Simulation summary

Compound & Symmetry & Case & Method & Mean atomic volume [Å3/atom] & experiment \\
\hline
AlBN2 & P-6m2 & - & rev-vdW-DF2 & 12 & - \\
Cu2InAlO4 & P-3m1 & - & MACE-MPA-0 (machine-learned potential) & 12 & - \\
Nb$_5$HfN$_6$ & P$\bar{6}$m2 & - & PBE & 11 & - \\
ordered In$_{0.5}$Al$_{0.5}$N & I$\bar{4}$2d & - & r2SCAN & 13 & - \\
KLaZr2O6 & Amm2 & - & PBE & 15 & - \\
ordered Hf$_{0.5}$Zr$_{0.5}$Mn$_2$ & P6$_3$mc & NM calculation & PBEsol & 14 & - \\
Rh$_2$Th & P6$_3$/mmc & at 4.5 GPa & r2SCAN+SOC & 18 & Rh2Th (P63/mmc) at ambient pressure: volume 18.09 Å³/atom (diffraction) \\
Sn$_4$PbSe$_5$ & I4/mmm & +1.2% isotropic strain within the (001) plane & PBEsol & 27 & - \\
HfK$_2$F$_6$ & C2/c & +2% isotropic strain within the (001) plane & PET-OMAD-S (machine-learned potential) & 15 & - \\
SnSi$_5$C$_3$Ge$_3$ & P3m1 & [0001] axis strained uniaxially by +0.5% & GFN1-xTB (tight binding) & 17 & - \\
Sn$_2$Cu$_3$Ag$_3$ & Pmm2 & - & PBE & 17 & - \\
CuGd$_2$S$_4$ & I4/mmm & - & PBEsol & 20 & - \\
Ba3SnTi2O9 & Amm2 & - & r2SCAN & 13 & - \\
Sm8CoGa3 intermetallic & P63mc & - & PBE & 27 & - \\
Zr$_3$Mg$_2$O$_8$ & P6$_3$mc & - & rigid-ion Morse (force field) & 13 & - \\
In$_2$BAlN$_4$ & P3m1 & - & SevenNet-0 (machine-learned potential) & 12 & - \\